At the GGA-PBEsol level, NiSbS (P213) (+2.4% biaxial strain in the (001) plane) shows a V/N of 17.3 A^3/atom. In experiments on unstrained NiSbS (P213), the volume is 17.41 Å³/atom (diffraction).
At the WC level, tetragonal lanthanum dicarbide (I4/mmm) (uniaxial [001] strain of +0.8%) (remark: without LO-TO splitting) shows a top zone-centre optical mode of 1627 cm^-1.
At the GGA-PBEsol level, tetragonal Sr2TiCrO6 (P4/mmm) shows a crystal density of 5.420 g/cm^3, an avg. NN distance r_NN of 2.070 angstrom, an a-axis lattice constant of 3.839 angstrom, a length of lattice vector c of 7.714 angstrom and an average Ti-site bond length (6 nearest neighbors) of 1.933 angstrom.
According to r²SCAN, ScBP2 (P-3m1) has a V/N of 15.1 A^3/atom.
According to PET-OMat-S (machine-learned potential), orthorhombic Tl2Cu2SnS4 (Ibam) ((100)-plane biaxial strain: -1.2%) has a total energy per atom referenced to zero strain of 0.647 meV atom⁻¹ and an avg. in-plane stress (+ = tension) of -0.379 GPa.
According to GGA-PBEsol, NbTiSiGe (Pmmm) (remark: without LO-TO splitting) has a top zone-centre optical mode of 368 cm^-1.
At the HSE06@PBE level, orthorhombic MgCdHg2Te4 (Pmm2) (uniaxial [001] strain of +1.5%) shows a calculated minimum direct energy gap of 0.953 eV.
According to GGA-PBEsol, RuFe (Cmmm) (at 8 GPa) has a calculated band-gap energy of 0.00 eV.
At the r2SCAN+D3(BJ) level, monoclinic niobium ditelluride shows a shortest Te–neighbor distance in the first coordination shell of 2.669 angstrom and a maximum first-shell bond length around tellurium of 2.912 angstrom.
At the PET-OMat-S (machine-learned potential) level, tetragonal CdZn2PAs (P4mm) (remark: without LO-TO splitting) shows a top zone-centre optical mode of 240 cm^-1.
At the HSE06@PBE level, monoclinic hafnia (P2_1/c) shows a calculated band-gap energy of 5.89 eV. Experiment gives it a band gap of 5.7 eV (monoclinic).
According to LDA, Nb3MoCo8 (P-4m2) (at 3 GPa) has a mean density of states in a window of roughly ±0.4 eV centred on E_F of 1.638 states/eV per atom and a maximum site-projected spin moment of 0.000 Bohr magnetons.
According to PET-OMat-S (machine-learned potential), tetragonal HfSnO4 (I4_1/a) has a V/N of 11.6 A^3/atom.
At the MACE-MPA-0 (machine-learned potential) level, orthorhombic Ba2InSbSe5 (Cmc2_1) shows a V/N of 31.3 A^3/atom. In the lab, it shows a volume of 29.56 Å³/atom (153 K, diffraction).
At the MACE-MPA-0 (machine-learned potential) level, tetragonal CrMoO6 (P4/mmm) shows a bulk modulus B of 141 GPa.
According to GGA-PBE, a two-dimensional (2D) nanosheet of zirconium(IV) sulfide (+1% equibiaxial in-plane strain) has a softest optical mode frequency at q = 0 (negative if unstable) of 142.6 cm^-1.
According to r²SCAN, trigonal TiSiC2 (P3m1) ((0001)-plane biaxial strain: +2%) has a total energy per atom referenced to zero strain of 10.50 meV atom⁻¹ and an avg. in-plane stress (+ = tension) of 7.446 GPa.
At the RPBE level, tetragonal K2ClBr (P4/mmm) (external pressure of 3 GPa) shows a V/N of 32.6 A^3/atom.
According to r²SCAN, rhombohedral CoNi3 (R-3m) has a V/N of 10.6 A^3/atom.
At the GGA-PBE level, MoTiSi2 (P-6m2) shows a calculated band-gap energy of 0.00 eV.
According to PET-OMAD-S (machine-learned potential), tetragonal Ti5CoSb2 (I4/mcm) ((100)-plane biaxial strain: -1.5%) has a total energy per atom referenced to zero strain of 4.955 meV atom⁻¹ and an avg. in-plane stress (+ = tension) of -3.266 GPa.
According to PET-OMAD-S (machine-learned potential), monoclinic GeSi2N4 (P2_1/m) (uniaxial [001] strain of +1.6%) has a total energy per atom referenced to zero strain of 2.423 meV atom⁻¹ and an applied uniaxial stress (σ > 0 for tension) of 4.421 GPa.
According to r2SCAN+rVV10, cubic AgCu2Sb (F-43m) has a calculated band-gap energy of 0.00 eV.
At the MACE-MPA-0 (machine-learned potential) level, tetragonal palladium silicide (I4/mmm) (remark: doubtful) shows a longitudinal acoustic velocity (polycrystalline average) of 4.812 km s⁻¹, a transverse sound velocity v_t of the polycrystalline aggregate of 2.289 km s⁻¹ and a Debye temperature derived from elastic moduli of 306.2 K. In the lab, Pd2Si (P-62m) shows a Debye temperature of 337 K (calorimetric, low-temperature specific heat).